DFT results

r2SCAN+rVV10 run on C2H8Cl2CuN4 (C2/c) finished: gap slope with pressure = -19.8 meV/GPa, calculated gap slope with log volume = 0.31 eV, calculated least direct gap slope with log volume = 0.25 eV, log moment slope with log volume = 0.00, hydrostatic bulk modulus = 15.8 GPa
r2SCAN+U run on MnV3(PO4)4 (Pm) finished: gap slope with pressure = -17.4 meV/GPa, calculated gap slope with log volume = 1.14 eV, calculated least direct gap slope with log volume = 0.60 eV, log moment slope with log volume = 0.06, hydrostatic bulk modulus = 65.2 GPa
r2SCAN run on HfGeO4 (I41/amd) finished: gap slope with pressure = 33.3 meV/GPa, calculated gap slope with log volume = -7.30 eV, calculated least direct gap slope with log volume = -7.30 eV, hydrostatic bulk modulus = 219 GPa; vs observed: HfGeO4 (I41/a): bulk modulus = 242 GPa (high-pressure angle-dispersive powder X-ray diffraction)
r2SCAN+rVV10 run on Sr(PF6)2 (P-4m2) finished: gap slope with pressure = 43.6 meV/GPa, calculated gap slope with log volume = -0.77 eV, calculated least direct gap slope with log volume = -0.76 eV, hydrostatic bulk modulus = 17.7 GPa